First-principles data

* Mg5STe4 (R3m): DFT (PBEsol) calculated minimum direct band gap 1.807 eV
* InGa3Zn2O8 (R-3m): B1WC calculated minimum direct band gap 3.563 eV
* body-centered tetragonal zinc oxide: hybrid DFT (HSE06) calculated minimum direct band gap 2.534 eV; vs measured: ZnO (P63mc): band gap = 3.37 eV (300 K)
* Zn7HgS6Te2 (P3m1), (0001) in-plane biaxial strain of +3%, no out-of-plane cell relaxation: hybrid DFT (HSE06) calculated minimum direct band gap 0.945 eV
* Zn3AgKO4 (Cm), (010) in-plane biaxial strain of +2.4%, no out-of-plane cell relaxation: DFT (PBEsol) calculated minimum direct band gap 0.202 eV
* chalcopyrite copper aluminum disulfide, under 4 GPa pressure: hybrid DFT (HSE06) calculated minimum direct band gap 3.055 eV; vs measured: CuAlS2 (chalcopyrite, I-42d) at ambient pressure: band gap = 3.5 eV
* Pb3CdSe3Te (R3m): HISS calculated minimum direct band gap 2.312 eV, hole effective mass (harmonic mean over directions) 0.566 m_e, G_H 9.05 GPa, isotropic Young's modulus in the Voigt–Reuss–Hill (VRH) scheme 24.34 GPa, c11 59.41 GPa, c12 45.02 GPa
* GeSi3 (R3m): evGW@r2SCAN calculated minimum direct band gap 2.005 eV
* Ga7As4Sb3 (R3m), at 2 GPa: HISS calculated minimum direct band gap 0.688 eV
* magnesium metagermanate (MgGeO3) (P21/m): QSGW calculated minimum direct band gap 7.754 eV; vs measured: MgGeO3 (Pbca): optical gap = 5.68 eV (polycrystal, 295 K, diffuse reflectance)
* MgCa2S3 (P-3m1): HLE17 calculated minimum direct band gap 4.056 eV
* HgMgLi2F6 (R3): DD-PBE0 calculated minimum direct band gap 7.822 eV